DFT results

According to GW (G0W0 from PBE), YScAlN3 (P3m1) (-1% biaxial strain in the (0001) plane) has a calculated direct band gap of 2.244 eV.

According to MACE-MPA-0 (machine-learned potential), yttrium scandium indium nitride (YScIn2N4) (I-4m2) has a lowest q = 0 optical phonon frequency ν_opt (minus sign if imaginary) of 122.5 cm-1.

At the r2SCAN meta-GGA level, tetragonal Cu3AsS4 shows a lowest q = 0 optical phonon frequency ν_opt (minus sign if imaginary) of 74.95 cm-1.

At the DFT (PBEsol) level, the Sc-Ni-Sn compound ScNi2Sn (Fm-3m) (fixed ScNi2Ga cell) shows a D(E) averaged from about 0.2 eV below to about 0.2 eV above EF of 0.574 states/eV per atom, a Fermi velocity averaged over the Fermi surface of 3.836 10⁵ m/s and a max. atomic spin moment ms of 0.000 Bohr magnetons.

According to r2SCAN meta-GGA, VGeSi (P4/nmm) has a basal-plane ρλ of 11.28 10⁻¹⁶ Ω m², an out-of-plane (c-axis) ρλ product of 15.88 10⁻¹⁶ Ω m² and a Poisson's ratio (Voigt–Reuss–Hill average) of 0.198.

According to optB88-vdW, the Ru-Mo compound RuMo (P-3m1) has a D(E) averaged from about 0.2 eV below to about 0.2 eV above EF of 0.943 states/eV per atom and a Fermi velocity averaged over the Fermi surface of 4.287 10⁵ m/s.

At the PBE0@PBE level, Li8I7Cl (Fm-3m) shows a calculated energy band gap of 5.39 eV.

According to DFT-LDA, BAl2P2As (I-4m2) (remark: without LO-TO splitting) has an ω_max(Γ) of 636 cm-1.

According to PET-OMat-S (machine-learned potential), TiAgMoAl5 (P4/mmm) has a ΔEf of -0.24 eV/atom.

At the DFT (PBEsol) level, hexagonal WC (remark: without LO-TO splitting) shows an ω_max(Γ) of 620 cm-1.

At the DFT (PBEsol) level, the Pt-Cu compound PtCu2 (I4/mmm) shows a ΔEf of -0.11 eV/atom.

At the PET-MAD-S 1.6 (machine-learned potential) level, aluminum tungsten ruthenium carbide (AlWRuC) (P-6m2) shows a second-order elastic constant C44 of 69.74 GPa, a Poisson's ratio (Voigt–Reuss–Hill average) of 0.313, a polycrystalline longitudinal elastic wave velocity vl of 5.887 km/s, a transverse sound velocity vt of the polycrystalline aggregate of 3.072 km/s and a Debye temperature ΘD from the average sound velocity of 444.5 K.

According to DFT (PBEsol), cuprite (Cu2O) has a bulk modulus of 130 GPa. In experiments on it, the bulk modulus is 111.96 GPa (298 K, adiabatic).

According to DFT (PBEsol), rocksaline MgMoN2 (external pressure of 8 GPa) has a change in cell volume of -2.824 %.

According to HSE06 hybrid DFT, zinc-blende ZnS has a calculated energy band gap of 3.47 eV. Experimentally, it has a band gap of 3.68 eV (cubic, 298 K).

At the r2SCAN meta-GGA level, scandium sulfide (ScS) (Fm-3m) (fixed ScSe cell) shows a D(E) averaged from about 0.2 eV below to about 0.2 eV above EF of 0.647 states/eV per atom, a Fermi velocity averaged over the Fermi surface of 6.262 10⁵ m/s, a Drude plasma energy ħω_p averaged over directions of 5.863 eV and a ρ × λ (directional average) of 9.499 10⁻¹⁶ Ω m².

At the r2SCAN meta-GGA level, L11 PtCu (R-3m) (+1% biaxial strain in the (0001) plane) (remark: without LO-TO splitting) shows an ω_max(Γ) of 242 cm-1.

At the PET-OMAD-S (machine-learned potential) level, rock-salt CsF (Fm-3m) shows a volume per atom of 26.3 Å^3/atom. Measurements on it find a volume of 27.11 Å³/atom (diffraction).

At the PET-OMat-S (machine-learned potential) level, alpha-B (biaxially strained by -3% in the (0001) plane) shows a lattice thermal conductivity at 300 K, averaged over x, y and z of 146.9 W/m·K, a phonon thermal conductivity κph in the plane normal to c at 300 K of 130.9 W/m·K, a c-axis lattice thermal conductivity at 300 K of 178.8 W/m·K and a κl,avg (300 K, no isotope scattering) of 174.7 W/m·K. Measurements on unstrained B (phase not stated) find a thermal conductivity of 27 W/(m K) (crystalline). Measurements on unstrained B (rhombohedral, R-3m) find a thermal conductivity of 27 W/(m K) (298 K). Measurements on unstrained B (β, R-3m) find a thermal conductivity of 27.6 W/(m K) (300 K).

At the AM05 level, MgGeN2 (P3m1) (biaxially strained by +1.5% in the (0001) plane, cell otherwise fixed) shows a ΔE vs. the undeformed cell of 5.123 meV atom⁻¹ and a direction-averaged in-plane stress σip (positive for tension) of 4.385 GPa.

At the PET-OMAD-S (machine-learned potential) level, the Ru-Cu compound RuCu (P-6m2) shows a second-order elastic constant C44 of 73.16 GPa, a Poisson's ratio (Voigt–Reuss–Hill average) of 0.356, a polycrystalline longitudinal elastic wave velocity vl of 5.460 km/s, a transverse sound velocity vt of the polycrystalline aggregate of 2.583 km/s and a Debye temperature ΘD from the average sound velocity of 371.5 K.

According to PET-OMAD-S (machine-learned potential), rock-salt MgO has a VRH shear modulus G of 126.8 GPa, a polycrystalline Young's modulus (Hill) of 302.3 GPa, a second-order elastic constant C11 of 295.9 GPa, a second-order elastic constant C12 of 97.24 GPa, a second-order elastic constant C44 of 149.3 GPa and a Poisson's ratio (Voigt–Reuss–Hill average) of 0.192. Experimentally, it has a shear modulus of 129 GPa, a Young's modulus of 303.4 GPa (ceramic), a C11 of 289.2 GPa (single crystal, 298 K), a C12 of 93 GPa (cubic), a C44 of 148 GPa (single crystal, 298 K, adiabatic) and a Poisson's ratio of 0.18 (295 K, Voigt-Reuss-Hill average of measured elastic constants).

According to DFT-LDA, the Zr-Ni compound Zr2Ni (I4/mcm) has a D(E) averaged from about 0.2 eV below to about 0.2 eV above EF of 0.983 states/eV per atom.

At the PBEsol+D3(BJ) level, strontium germanide (Sr2Ge) (Pnma) shows a calculated direct band gap of 0.344 eV.